Compound  Symmetry  Theory  Cell volume per atom [Å3/atom]  expt.
orthorhombic TlV2Nb3  Cmmm  HSE06 hybrid DFT  17.1  -
GaSbSe2Te  P3m1  r²SCAN+D3(BJ)  25.9  -
orthorhombic Zn2BeTe3  Imm2  DFT (PBEsol)  25.8  -
orthorhombic AlCu2  Cmcm  EAM (force field)  12.9  -
TmHg  Pm-3m  r2SCAN meta-GGA  25.2  volume = 23.96 Å³/atom (diffraction)
LiTl  Pm-3m  MACE-MPA-0 (machine-learned potential)  21.0  volume = 20.07 Å³/atom (diffraction)
MgBe3Te4  P-43m  r²SCAN+rVV10  25.1  -
monoclinic GaAl3Se2S2  Cm  SCAN+rVV10  24.2  -